| crystal | space group | lab value | method | remark | result |
|---|---|---|---|---|---|
| RbGdO2 | R-3m | - | r2SCAN meta-GGA | - | maximum magnetic moment on an individual atom 6.87 μB; Js 0.00 T; energetic preference for ferromagnetism over the lowest-lying alternative ordering -4 meV per magnetic atom |
| RbK2GdV2O8 | P-3m1 | - | r2SCAN meta-GGA | the magnetic order is undecided | maximum magnetic moment on an individual atom 6.85 μB; Js 0.34 T; energetic preference for ferromagnetism over the lowest-lying alternative ordering 0.0 meV per magnetic atom |
| La2Pt | Pnma | - | r2SCAN meta-GGA | - | maximum magnetic moment on an individual atom 0.07 μB; Js 0.05 T; magnitude of the spin polarization at the Fermi level 11 % |
| Co2PtCu | P-3m1 | - | r2SCAN meta-GGA | the magnetic order is undecided | maximum magnetic moment on an individual atom 2.08 μB; Js 0.00 T; magnitude of the spin polarization at the Fermi level 0.0 %; energetic preference for ferromagnetism over the lowest-lying alternative ordering 0.0 meV per magnetic atom |
| V4RuRh2Pt | Pm | - | r2SCAN meta-GGA | - | maximum magnetic moment on an individual atom 0.67 μB; Js 0.01 T; magnitude of the spin polarization at the Fermi level 10 % |
| Mn3Ni4Sb3 | P3m1 | - | r2SCAN meta-GGA | - | maximum magnetic moment on an individual atom 3.98 μB; Js 0.93 T; magnitude of the spin polarization at the Fermi level 21 %; energetic preference for ferromagnetism over the lowest-lying alternative ordering 69 meV per magnetic atom |
| Cs2NiCuAs2 | Pmc2_1 | - | r2SCAN meta-GGA | the magnetic order is undecided | maximum magnetic moment on an individual atom 0.33 μB; Js 0.00 T; magnitude of the spin polarization at the Fermi level 0.0 %; energetic preference for ferromagnetism over the lowest-lying alternative ordering -0.6 meV per magnetic atom |
| HfFe2Si2 | I4/mmm | - | r2SCAN meta-GGA | - | maximum magnetic moment on an individual atom 2.51 μB; Js 0.00 T; magnitude of the spin polarization at the Fermi level 0.0 %; energetic preference for ferromagnetism over the lowest-lying alternative ordering -18 meV per magnetic atom |
| NdRh2Sb2 | P4/nmm | - | r2SCAN meta-GGA | 4f moments left out; the magnetic order is undecided | maximum magnetic moment on an individual atom 0.36 μB; Js 0.04 T; magnitude of the spin polarization at the Fermi level 3 %; energetic preference for ferromagnetism over the lowest-lying alternative ordering -1 meV per magnetic atom |
| Th2Ni6Ru2P | Amm2 | - | r2SCAN meta-GGA | the magnetic order is undecided | maximum magnetic moment on an individual atom 0.23 μB; Js 0.05 T; magnitude of the spin polarization at the Fermi level 16 %; energetic preference for ferromagnetism over the lowest-lying alternative ordering 1 meV per magnetic atom |
| Ni3Ag2Ge | P-3 | - | r2SCAN+rVV10 | the magnetic order is undecided | maximum magnetic moment on an individual atom 0.08 μB; Js 0.03 T; magnitude of the spin polarization at the Fermi level 32 %; energetic preference for ferromagnetism over the lowest-lying alternative ordering 0.0 meV per magnetic atom |
| NiPaTe | P4/nmm | - | r2SCAN meta-GGA | the magnetic order is undecided | maximum magnetic moment on an individual atom 0.49 μB; Js 0.00 T; magnitude of the spin polarization at the Fermi level 0.0 %; energetic preference for ferromagnetism over the lowest-lying alternative ordering 0.0 meV per magnetic atom |
| CsN2 | Immm | - | r2SCAN+rVV10 | the magnetic order is undecided | maximum magnetic moment on an individual atom 0.07 μB; Js 0.00 T; magnitude of the spin polarization at the Fermi level 0.0 %; energetic preference for ferromagnetism over the lowest-lying alternative ordering -3.3 meV per magnetic atom |
| LiCo2O4 | P2/m | - | r2SCAN+U | - | maximum magnetic moment on an individual atom 1.02 μB; Js 0.00 T; energetic preference for ferromagnetism over the lowest-lying alternative ordering -19 meV per magnetic atom |
| CrCl2 | C2/m | CrCl2 (distorted rutile, Pnnm): ordered moment 3.86 μB (for Cr) | r2SCAN+rVV10 | - | maximum magnetic moment on an individual atom 3.40 μB; Js 0.00 T; energetic preference for ferromagnetism over the lowest-lying alternative ordering -28 meV per magnetic atom |
| EuNiC2 | Amm2 | - | r2SCAN meta-GGA | - | maximum magnetic moment on an individual atom 6.64 μB; Js 1.54 T; magnitude of the spin polarization at the Fermi level 88 %; energetic preference for ferromagnetism over the lowest-lying alternative ordering 33 meV per magnetic atom |
| UCu4Si2 | Cmmm | - | r2SCAN meta-GGA | - | maximum magnetic moment on an individual atom 2.28 μB; Js 0.00 T; magnitude of the spin polarization at the Fermi level 0.0 %; energetic preference for ferromagnetism over the lowest-lying alternative ordering -50 meV per magnetic atom |
| NaMn2O4 | P2/m | - | r2SCAN+U | the magnetic order is undecided | maximum magnetic moment on an individual atom 3.37 μB; Js 0.95 T; energetic preference for ferromagnetism over the lowest-lying alternative ordering 0.0 meV per magnetic atom |
| PaGeTe | P4/nmm | - | r2SCAN meta-GGA | - | maximum magnetic moment on an individual atom 0.67 μB; Js 0.00 T; magnitude of the spin polarization at the Fermi level 0.0 %; energetic preference for ferromagnetism over the lowest-lying alternative ordering -11 meV per magnetic atom |
| PaUAs4 | P2_1/m | - | r2SCAN meta-GGA | - | maximum magnetic moment on an individual atom 1.97 μB; Js 0.00 T; magnitude of the spin polarization at the Fermi level 0.0 %; energetic preference for ferromagnetism over the lowest-lying alternative ordering -18 meV per magnetic atom |
| EuCo2GeSi | I4mm | - | r2SCAN meta-GGA | the magnetic order is undecided | maximum magnetic moment on an individual atom 6.66 μB; Js 0.00 T; magnitude of the spin polarization at the Fermi level 0.0 %; energetic preference for ferromagnetism over the lowest-lying alternative ordering -1 meV per magnetic atom |
| Co2Ni4Ge3 | P63/mcm | - | r2SCAN meta-GGA | - | maximum magnetic moment on an individual atom 1.57 μB; Js 0.00 T; magnitude of the spin polarization at the Fermi level 0.0 %; energetic preference for ferromagnetism over the lowest-lying alternative ordering -69 meV per magnetic atom |
| Mo2MnB4 | Immm | - | r2SCAN meta-GGA | - | maximum magnetic moment on an individual atom 3.22 μB; Js 0.00 T; magnitude of the spin polarization at the Fermi level 0.0 %; energetic preference for ferromagnetism over the lowest-lying alternative ordering -99 meV per magnetic atom |
| Y2MgNiCd | Cmcm | - | r2SCAN meta-GGA | - | maximum magnetic moment on an individual atom 0.36 μB; Js 0.00 T; magnitude of the spin polarization at the Fermi level 0.0 %; energetic preference for ferromagnetism over the lowest-lying alternative ordering -5 meV per magnetic atom |
| Sr3NiRh | R3m | - | r2SCAN+rVV10 | - | maximum magnetic moment on an individual atom 0.25 μB; Js 0.00 T; magnitude of the spin polarization at the Fermi level 0.0 %; energetic preference for ferromagnetism over the lowest-lying alternative ordering -3 meV per magnetic atom |
| GdRhSi3 | I4mm | - | r2SCAN meta-GGA | - | maximum magnetic moment on an individual atom 7.05 μB; Js 0.00 T; magnitude of the spin polarization at the Fermi level 0.0 %; energetic preference for ferromagnetism over the lowest-lying alternative ordering -7 meV per magnetic atom |
| Gd3Sc3OsPd2 | P-62m | - | r2SCAN meta-GGA | - | maximum magnetic moment on an individual atom 7.23 μB; Js 1.34 T; magnitude of the spin polarization at the Fermi level 28 %; energetic preference for ferromagnetism over the lowest-lying alternative ordering 56 meV per magnetic atom |
| LaIn2 | Imma | - | r2SCAN meta-GGA | - | maximum magnetic moment on an individual atom 0.16 μB; Js 0.05 T; magnitude of the spin polarization at the Fermi level 4 %; energetic preference for ferromagnetism over the lowest-lying alternative ordering 17 meV per magnetic atom |
| Dy5Pd2In | P4/mmm | - | r2SCAN meta-GGA | 4f moments left out; the magnetic order is undecided | maximum magnetic moment on an individual atom 0.31 μB; Js 0.12 T; magnitude of the spin polarization at the Fermi level 1 %; energetic preference for ferromagnetism over the lowest-lying alternative ordering 4 meV per magnetic atom |
| layered lithium chromium oxide | R-3m | ordered moment 2.68 μB (for Cr, neutron diffraction) | r2SCAN meta-GGA | - | maximum magnetic moment on an individual atom 2.37 μB; Js 0.00 T; energetic preference for ferromagnetism over the lowest-lying alternative ordering -66 meV per magnetic atom |
| EuGa2H2 | P-3m1 | - | r2SCAN meta-GGA | - | maximum magnetic moment on an individual atom 6.68 μB; Js 1.11 T; magnitude of the spin polarization at the Fermi level 62 %; energetic preference for ferromagnetism over the lowest-lying alternative ordering 11 meV per magnetic atom |
| Tl2EuTe2 | P-3m1 | - | r2SCAN meta-GGA | the magnetic order is undecided | maximum magnetic moment on an individual atom 6.90 μB; Js 0.43 T; energetic preference for ferromagnetism over the lowest-lying alternative ordering 0.0 meV per magnetic atom |